Calculated properties

formula  symmetry  system  functional  remark  result  measured
Ni<sub>6</sub>RhW(100) surface  I4/mmm  5.5-Å-thick slab  LDA  doubtful  work function 4.97 eV  -
Mg4Pt5Al  P4/mmm  neutral Mg-on-Al antisite, 40-atom cell  r²SCAN  -  near-Fermi-level density of states (DOS, window half-width ≈ 0.4 eV) 0.229 states/eV per atom  -
AuSbSn<sub>3</sub>  P2<sub>1</sub>/c  -  PBEsol  -  V/N 26.7 Å3/atom  -
Sb<sub>4</sub>Y<sub>2</sub>Zn  P-4m2  -  SG4  -  near-Fermi-level density of states (DOS, window half-width ≈ 0.4 eV) 0.304 states/eV per atom  -
Y$_2$MnGa$_3$  P6$_3$/mmc  Cu$_{\mathrm{Mn}}$ center, x_Cu = 25%  PBEsol+DMFT  -  max. long-lived d moment (PM state) 3.193 μ_B; max. d-shell μ<sub>inst</sub> 3.431 μ_B  -
KTe<sub>2</sub>Zr(11-20) surface  R3m  6.1-Å-thick slab  HSE06  doubtful: it includes the strain energy of another functional's geometry  surface formation energy 0.25 J/m^2  -
BaCaNi4Ge2  P-6m2  (11-20) surface, 6.1 Å film  r2SCAN+rVV10  -  work function 3.31 eV  -
AgO<sub>4</sub>S  P-1  Br-for-S substitution (Br<sub>S</sub>), on 1 of 6 sublattice sites  HSE06  -  near-Fermi-level density of states (DOS, window half-width ≈ 0.4 eV) 0.276 states/eV per atom  -
BaGe<sub>2</sub>PdSi(100) surface  I4mm  4.5-Å-thick slab  HSE06  doubtful: it includes the strain energy of another functional's geometry  surface formation energy 0.76 J/m^2  -
Au14CuGe  Amm2  -  r²SCAN  -  cell length a 9.488 Å; cell length b 6.077 Å; c-axis lattice parameter 9.572 Å  -
AgCuInY(110) surface  F-43m  4.8-Å-thick slab  r²SCAN  -  surface formation energy 1.11 J/m^2  -
O<sub>3</sub>Sn<sub>2</sub>  C2/m  free-standing 2D crystal, N = 2 layers  rVV10  -  electron effective mass m* 0.52 m_e  -
AlNaO<sub>6</sub>Pb<sub>2</sub>  R3  -  SevenNet-0 (machine-learned potential)  -  K<sub>0</sub> 92 GPa  -
AsP  R-3m  sheet, 1 layer  HSEsol  -  calculated bandgap energy 2.50 eV  bulk P0.5As0.5 (alloy, Cmce): band gap 0.26 eV (absorption edge from polarised infrared reflection)
Br<sub>6</sub>GeHgTl<sub>2</sub>  R3  -  HSE06  -  calculated widest DOS gap near the Fermi level E<sub>F</sub> 1.248 eV; calculated HOMO-LUMO energy gap ΔE<sub>HL</sub> 1.248 eV  -
ordered In<sub>0.5</sub>Ga<sub>0.5</sub>S<sub>0.5</sub>Se<sub>0.5</sub>  C2/m  As-for-S substitution (As<sub>S</sub>), on 1 of 6 sublattice sites  PET-OMat-S+D3(BJ) (machine-learned potential)  -  energy of substitution 1.55 eV  -
ordered Pb<sub>4</sub>Se<sub>1.5</sub>S<sub>1.5</sub>  C2/m  -  LDA  doubtful: it includes the strain energy of another functional's geometry  ΔE<sub>mix</sub> vs. R-3m Pb<sub>4</sub>S<sub>3</sub> and R-3m Pb<sub>4</sub>Se<sub>3</sub> 1.579 meV atom⁻¹  -
L12 Fe<sub>3</sub>Ga  -  -  r2SCAN+rVV10  -  near-Fermi-level density of states (DOS, window half-width ≈ 0.4 eV) 0.437 states/eV per atom; spin polarization P close to the Fermi level -45.70 %; largest on-site spin moment 2.584 μ_B  Fe3Ga (Fm-3m): ordered moment 2.5 μB (for Fe)
Zr2Ti3Ir  R-3m  Ta substituting for Zr, 1 in 8  r2SCAN+D3(BJ)  -  near-Fermi-level density of states (DOS, window half-width ≈ 0.4 eV) 1.035 states/eV per atom  -
AlCoCuTi  F-43m  W-for-Ti substitution (W<sub>Ti</sub>), on 1 of 8 sublattice sites  LDA  -  near-Fermi-level density of states (DOS, window half-width ≈ 0.4 eV) 0.730 states/eV per atom  -
BaCa<sub>3</sub>Sr<sub>2</sub>  P4/mmm  -  PBEsol  without LO-TO splitting  top zone-centre optical mode 139 cm-1  -
CGe<sub>4</sub>Si<sub>11</sub>  Cm  neutral Ge-site vacancy (V<sub>Ge</sub>) (site 2 of 4), 32-atom simulation cell  HSE06  -  near-Fermi-level density of states (DOS, window half-width ≈ 0.4 eV) 0.119 states/eV per atom  -
Ca<sub>2</sub>O<sub>3</sub>Zn  Immm  -  r2SCAN+D3(BJ)-ATM  -  formation enthalpy -2.66 eV/atom  -
ordered Ba<sub>0.5</sub>Sr<sub>0.25</sub>Ca<sub>0.25</sub>(110) surface  F-43m  6.6-Å-thick slab  HSE06  -  work function 2.35 eV  -
HfO<sub>4</sub>V(001) surface  P2<sub>1</sub>/c  14.6-Å-thick slab  vdW-DF  doubtful: it includes the strain energy of another functional's geometry  surface formation energy 0.99 J/m^2  -
AuIn<sub>8</sub>Pd<sub>6</sub>(11-20) surface  R-3  7.8-Å-thick slab  r2SCAN+SOC  doubtful: it includes the strain energy of another functional's geometry  surface formation energy 1.14 J/m^2  -
Ru  Fm-3m  (110) surface, 4.0 Å film  PBEsol  -  surface formation energy 3.21 J/m^2  -
Br<sub>4</sub>CsF<sub>2</sub>RbV  I-4m2  -  PBEsol  -  V/N 30.5 Å3/atom  -
MnSe  R-3m  S-for-Se substitution (S<sub>Se</sub>) (site 1 of 2), on 1 of 12 sublattice sites  HSE06  not the ground state  total spin moment m<sub>s</sub> of the cell 59.74 μ_B; largest on-site spin moment 4.553 μ_B  -
S<sub>8</sub>V<sub>9</sub>  P1  neutral vanadium-site vacancy (v<sub>V</sub>) (site 5 of 9), 34-atom simulation cell  PBEsol  doubtful: the average over energy may be far from the value at the Fermi level itself, and can even change the other way  near-Fermi-level density of states (DOS, window half-width ≈ 0.4 eV) 0.660 states/eV per atom  -
MnCoO4  Imma  -  r2SCAN+rVV10  -  near-Fermi-level density of states (DOS, window half-width ≈ 0.4 eV) 0.217 states/eV per atom; spin polarization P close to the Fermi level -90.78 %; largest on-site spin moment 2.647 μ_B  -
C<sub>2</sub>SeSnTi<sub>4</sub>  P-6m2  neutral C-site vacancy (V<sub>C</sub>), 32-atom simulation cell  r²SCAN  -  mean outward relaxation of the nearest neighbours around the defect 0.079 Å; displacement d<sub>max</sub> of the most displaced host atom 0.080 Å  -